First-principles data

formula; space group; case; experiment; theory; remark; result
Ba2InBiO6; R-3; -; -; PBEsol; -; hole mass (harmonic mean over directions) 1.698 m_e
Sr2TlInBr2Cl4; P1; -; -; r²SCAN; -; volume 35.4 Å³/atom
MgGa2Te4; R-3m; -; -; HISS+SOC; -; computed band gap 0.64 eV
CsIn4Br5; I4/m; -; -; HISS+SOC; -; computed band gap 2.78 eV
Lu2O2Te; P-3m1; on the lattice of Lu2O2Se; -; HISS+SOC; -; computed band gap 1.28 eV
AgCaCoH6; F-43m; -; -; PET-OMat-S+D3(BJ) (machine-learned potential); -; bulk modulus 65 GPa
NbTi3Si2Ge2; Pm; -; -; LDA; doubtful: it includes the strain energy of another functional's geometry; energy of formation -0.68 eV/atom
Ta2O5; Cmmm; +5.4% shear strain between [100] and [010]; unstrained Ta2O5 (Amm2): band gap = 4.0 eV (powder, diffuse reflectance); HSE06; -; computed smallest direct gap 4.455 eV
Fe6AlGe; P4/mmm; -; -; LDA (VWN); -; net moment 1.65 μB/atom
MnPt3Ga2; P-3m1; -; -; HSE06; not the ground state; lowest optical phonon at the zone centre (negative if imaginary) 73.15 cm⁻¹
GaZn2Ge; R3m; on the lattice of GaAl2Ge; -; rev-vdW-DF2; -; "density of states within about 0.2 eV of the Fermi level 0.422 states/eV per atom; mean Fermi velocity 10.42 10⁵ m/s"
GaPOS3; P1; -; -; PBEsol; -; mean electron mass 0.80 m_e
AuSnBi; F-43m; -; -; r²SCAN; -; lowest optical phonon at the zone centre (negative if imaginary) 75.12 cm⁻¹
MgSn3S2Se2; R3m; -; -; LDA; -; density of states within about 0.2 eV of the Fermi level 0.036 states/eV per atom
Au2GeS3; Cc; -; -; SevenNet-0 (machine-learned potential); doubtful: it relaxed to a cell whose proportions differ from the given one's by over 8%; volume 25.1 Å³/atom
Ca2Cu3; P-3m1; -; -; PET-MAD-S 1.6 (machine-learned potential); without LO-TO splitting; top optical phonon 239 cm-1
Ca2AlF8; C2/m; +3% shear strain between [100] and [010]; -; SevenNet-0 (machine-learned potential); without LO-TO splitting; top optical phonon 544 cm-1
W2IrCo; P4/mmm; -; -; LDA; without LO-TO splitting; top optical phonon 263 cm-1
AlB2-type TiB2; P6/mmm; -2.25% uniaxial strain along [11-20], other dimensions held; -; PBEsol; without LO-TO splitting; top optical phonon 969 cm-1
Zr2TiRh3; P4/mmm; -; -; PET-OMat-S (machine-learned potential); -; "shear modulus (Hill average) 31.38 GPa; Young's modulus (Hill average) 88.59 GPa; elastic constant C11 189.9 GPa; elastic constant C12 150.7 GPa; elastic constant C13 150.6 GPa; elastic constant C33 219.8 GPa"
MgCrF6; R-3; -; -; HSE06; -; lowest optical phonon at the zone centre (negative if imaginary) 77.05 cm⁻¹
ordered HgS0.25Se0.25Te0.5; R-3m; at 1.5 GPa; -; r²SCAN; -; "lattice constant a 4.101 Å; lattice constant c 40.71 Å; density 9.820 g/cm³; mean distance to the nearest neighbour 2.876 Å; mean distance from the Hg site to its 6 nearest neighbours 2.915 Å"
RbNaAuSb; Ama2; -; -; r2SCAN+D4; -; lowest optical phonon at the zone centre (negative if imaginary) 34.78 cm⁻¹
Pt2Zn4AlSi; P-6m2; -; -; r2SCAN+SOC; -; density of states within about 0.2 eV of the Fermi level 0.142 states/eV per atom
AgCuZnSiTe2Se2; P1; -; -; PET-OMat-S (machine-learned potential); -; energy of formation -0.26 eV/atom
MoPt3; P4/mmm; -; -; LDA (VWN)+SOC; -; "density of states within about 0.2 eV of the Fermi level 0.763 states/eV per atom; mean Fermi velocity 5.090 10⁵ m/s"
MgLaGa2; P4/mmm; -; -; HSE06; -; "density of states within about 0.2 eV of the Fermi level 0.310 states/eV per atom; shear modulus (Hill average) 41.29 GPa; Young's modulus (Hill average) 99.21 GPa; elastic constant C11 100.7 GPa; elastic constant C12 17.38 GPa; elastic constant C13 39.23 GPa"
ordered In0.5Ga0.5S0.5Se0.5; P63mc; +0.75% shear strain between [1-100] and [0001]; -; HSE06+D3; -; "computed smallest direct gap 1.654 eV; energy relative to the unstrained cell -0.480 meV/atom; shear stress 0.022 GPa"
ordered Ba0.5Sr1.5MgSbAs; Cm; -; -; r²SCAN; -; energy of formation -1.19 eV/atom
Zr2CAs; R3m; -; -; rVV10; -; energy of formation -0.91 eV/atom
WTiRuNi; Pmmm; -; -; PET-OMat-S (machine-learned potential); -; "shear modulus (Hill average) 64.41 GPa; Young's modulus (Hill average) 175.9 GPa; Poisson's ratio (Hill average) 0.365; longitudinal speed of sound in a polycrystal 5.136 km/s; transverse speed of sound in a polycrystal 2.367 km/s; elastic Debye temperature 328.4 K"
Na2InGaSe4; I-4; -; -; PBEsol; -; "elastic constant C13 24.97 GPa; elastic constant C33 22.07 GPa; elastic constant C44 14.17 GPa; Poisson's ratio (Hill average) 0.365; longitudinal speed of sound in a polycrystal 3.008 km/s; transverse speed of sound in a polycrystal 1.386 km/s"